DFT results

| crystal | space group | system | method | remark | V/N [Å³/atom] | experimental value |
|---|---|---|---|---|---|---|
| AgCdF3 | Pm-3m | - | DFT-PBEsol | - | 16 | - |
| Ba3LaTa4Ir4 | I4mm | - | SG4 | - | 25 | - |
| Zr2WTiTe8 | C2/m | (100) plane strained biaxially by -4.5% | rev-vdW-DF2 | - | 26 | - |
| PdAu | R-3m | (11-20) plane strained biaxially by +3% | EAM (force field) | - | 16 | - |
| InNbO4 | P2/c | +1% uniaxial strain along [010] | DFT-r2SCAN | - | 12 | unstrained InNbO4 (P2/c): volume 11.96 Å³/atom (diffraction) |
| ZrNb2Ti3Ge2Si | Amm2 | - | rSCAN | - | 17 | - |
| ZrSeTe | P3m1 | (0001) plane strained biaxially by -1.2% | r²SCAN+rVV10 | - | 28 | - |
| Hf4AlC2Se | P-6m2 | (0001) plane strained biaxially by +1.5% | PET-MAD-S 1.6 (machine-learned potential) | - | 16 | - |
| BiAlO3 | P21/m | - | DFT-PBEsol | - | 13 | - |
| Ni12AlP3 | P4/mmm | (100) plane strained biaxially by -1.6% | PET-MAD-S 1.6 (machine-learned potential) | - | 10 | - |
| Sc3Pd2Ga4 | P-6 | - | rMS-RPBEl | - | 18 | - |
| cubic ZnO2 | - | uniaxial [111] strain of +3% | DFT-r2SCAN | - | 10 | - |
| ordered Hf0.5Ti0.5TaO4 | P2/m | under 5 GPa pressure | DFT-PBEsol | - | 11 | - |
| SiCl4 | I-43m | - | SevenNet-l3i5+D3(BJ) (machine-learned potential) | - | 33 | - |
| Pd7Cd | Fm-3m | - | HISS | - | 15 | - |
| Au5Cu3 | I4mm | - | DFT-PBEsol | doubtful: two programs disagree under PBEsol | 15 | - |
| Li2MgTiS4 | I-4 | - | PET-MAD-S 1.6 (machine-learned potential) | - | 21 | - |
| beta-NiC2O4 | - | - | PET-OMat-S (machine-learned potential) | - | 10 | - |
| ilmenite-type CuVO3 | R-3 | - | LDA+U | - | 10 | - |
| Ta4TiV3Fe4 | P2/m | - | vdW-DF2 | - | 15 | - |
| Sc2YSe | R3m | - | PET-MAD-S 1.6 (machine-learned potential) | - | 25 | - |
| MgLi2SiS4 | Ama2 | - | PET-OMat-S (machine-learned potential) | - | 21 | - |
| C2H3N | P21/c | - | r²SCAN+D3(BJ) | - | 10 | volume 11.06 Å³/atom (201 K, diffraction) |
| MgZr4N5 | Immm | - | PET-MAD-S 1.6 (machine-learned potential) | - | 12 | - |
| IrCuAl2 | Cmme | uniaxial [010] strain of -1.6% | PET-OMat-S (machine-learned potential) | - | 14 | - |
| Mn3FePb2F12 | C2 | - | DFT-PBEsol | - | 15 | - |
| SrCoPdO6 | P-31m | uniaxial [0001] strain of -2% | DFT-r2SCAN | - | 13 | - |
| IrSnSe4 | P2/m | - | r²SCAN+D3(BJ) | - | 22 | - |
| COSe | R3m | - | PET-MAD-S 1.6+D3(BJ) (machine-learned potential) | - | 24 | - |
| Zn2InSb2 | I4/mmm | - | vdW-DF3-opt1 | - | 24 | - |
| Ni8B3C | P422 | +1.2% biaxial strain in the (110) plane | SevenNet-l3i5 (machine-learned potential) | - | 9 | - |
| SiH4 | C2/c | under 6 GPa pressure | HSE06+D3 | doubtful: two programs disagree under rev-vdW-DF2 | 8 | - |